Calculated properties

- ordered Hf0.5Ti0.5Se2 [P2/m], at 4 GPa: vdW-DF2 theoretical band gap 0.00 eV
- ordered Sn0.375Si0.625 [R3m], at 4 GPa: r²SCAN theoretical band gap 0.30 eV
- Ge4S2SeTe [Cm]: r²SCAN (remark: doubtful: it relaxed to a cell whose proportions differ from the given one's by over 8%) theoretical band gap 0.60 eV
- Ba2BN2Cl [R-3m]: GGA-PBEsol theoretical band gap 2.28 eV
- Pd3Al [R-3m]: GGA-PBEsol theoretical band gap 0.00 eV
- lanthanum copper oxysulfide (LaCuOS) [P4/nmm]: mTASK theoretical band gap 2.56 eV; vs experimental value: band gap = 3.1 eV (ZrCuSiAs type)
- KScSe2 [P-3m1]: HSE theoretical band gap 2.40 eV
- HfSn2PtS8 [C2/m], +1.5% biaxial strain parallel to (100): r²SCAN theoretical band gap 0.86 eV
- V6SiAs [Pm-3]: HSEsol theoretical band gap 0.00 eV
- Ra2SrHf2O7 [I4/mmm], on the lattice of Ba2SrHf2O7: GGA-PBEsol theoretical band gap 3.56 eV
- ordered BeSn0.5Ge0.5PAs [C2]: HSE theoretical band gap 1.33 eV
- CaAgCu [P4/nmm], constrained to the CaMgCu lattice: HSE theoretical band gap 0.00 eV
- NaCdI3 [C2/m], constrained to the AgCdI3 lattice: r2SCAN+D3(BJ) theoretical band gap 2.75 eV
- Hf2NbAu [P4/mmm]: HSE theoretical band gap 0.00 eV
- NbPdGe [P-6m2]: r²SCAN theoretical band gap 0.00 eV
- rock-salt zirconium nitride [Fm-3m], under uniaxial strain of +1.5% in the [111] direction: r²SCAN theoretical band gap 0.00 eV; vs experimental value: unstrained ZrN (Fm-3m): band gap = 0 eV (a metal, no gap)
- V2PdGa [P4/mmm]: HSE theoretical band gap 0.00 eV
- Ta2CrFe [Fm-3m]: r²SCAN theoretical band gap 0.00 eV
- CsTlTiF6 [P312]: HSE theoretical band gap 5.26 eV
- Te2Se [R3m], -1% biaxial strain parallel to (0001): DFT-LDA theoretical band gap 0.44 eV
- HfZrV10 [C2/m], -1.6% biaxial strain in the (001) plane: TM theoretical band gap 0.00 eV
- CaZn4Te5 [I-4m2]: HISS theoretical band gap 2.43 eV
- Zr2TaNbGe2 [Immm], +1.5% biaxial strain in the (001) plane: HSE theoretical band gap 0.00 eV
- AuCu2SbS4 [I-42m], under uniaxial strain of -2% in the [001] direction: MGGAC theoretical band gap 0.00 eV
- SrPb2O2Cl2 [C2/m]: CAM-B3LYP theoretical band gap 6.18 eV
- K2AgSbO4 [I-4]: DD-r2SCANH theoretical band gap 3.85 eV
- TaCr2Mn [F-43m]: r²SCAN theoretical band gap 0.00 eV
- ordered Si0.5Ge0.3Sn0.2 [R3m], at 1 GPa: HSE (remark: doubtful) theoretical band gap 0.26 eV
- ordered In0.25Al0.75As0.25Sb0.75 [Cm]: r²SCAN theoretical band gap 0.75 eV
- Zr2PbGeS6Se2 [Cm], +1% biaxial strain in the (100) plane: HISS theoretical band gap 1.40 eV
- BaMn2Bi2 [I4/mmm], at 0.5 GPa: HSE theoretical band gap 0.66 eV
- Rb2PbZnF6 [Fm-3m], at 7.5 GPa: r2SCAN+rVV10 theoretical band gap 4.39 eV